First-principles data

Formula; Space group; Method; E_f [eV atom⁻¹]; experiment
CsTmCdTe3; Cmcm; r2SCANh; -1.33; -
InTlP2Se6; No. 2; vdW-DF3-opt2; -0.25; -
monoclinic Li2ZrO3; C2/c; SCAN; -3.00; formation enthalpy -1760.2 kJ/mol (298.15 K)
alpha-MnS; No. 225; r2SCAN0; -1.36; formation enthalpy -49 kcal/mol (alabandite, 298 K)
Cr2SiO4; No. 70; r²SCAN; -2.34; -
Fe3Al; Fm-3m; revPBE; -0.18; formation enthalpy -78 kJ/mol, or -0.202 eV/atom (assessed experimental data)
YGa2; P6/mmm; BEEF-vdW; -0.62; formation enthalpy -204 kJ/mol (give or take 0.024, by direct synthesis calorimetry)
Y3Fe5O12; Ia-3d; PBE+D3; -2.21; formation enthalpy -4980 kJ/mol, or -2.58 eV/atom (cubic garnet, powder, 298 K, oxide melt drop solution calorimetry)
monoclinic Cu2GeS3; No. 9; revPBE+D3; -0.30; formation enthalpy -226 kJ/mol (298 K, EMF)
Fe4O5; No. 63; r2SCAN+U; -1.54; -
Nd10OSe14; No. 142; LDA; -2.05; -
Pb5Ge3O11; P3; RPBE; -1.32; -